{"formula": "InGa7AsP7", "sg": "Pmm2", "case": "close pair", "xc": "evGW@r²SCAN", "calculated widest DOS gap near the Fermi level E_F [eV]": 1.933, "calculated energy gap between occupied and unoccupied states [eV]": 1.933}
{"formula": "TiIrCoSi", "sg": "F-43m", "xc": "r²SCANh", "remark": "not the ground state", "calculated widest DOS gap near the Fermi level E_F [eV]": 0.899, "calculated energy gap between occupied and unoccupied states [eV]": 0.899, "highest spin moment of any atom [μB]": 1.756}
{"formula": "SnGe4Si", "sg": "Cm", "case": "neutral Ge_Sn center (next to 2 Ge and 2 Si), 36-atom cell", "xc": "r2SCAN", "calculated widest DOS gap near the Fermi level E_F [eV]": 0.254, "calculated energy gap between occupied and unoccupied states [eV]": 0.254}
{"formula": "wolframite-type GaTaO4", "case": "Pt_Ga center, 12.5% Pt", "xc": "optB88-vdW", "remark": "doubtful", "calculated widest DOS gap near the Fermi level E_F [eV]": 1.590, "experiment": "undoped GaTaO4 (P2/c): band gap 4.61 eV (powder, diffuse reflectance)"}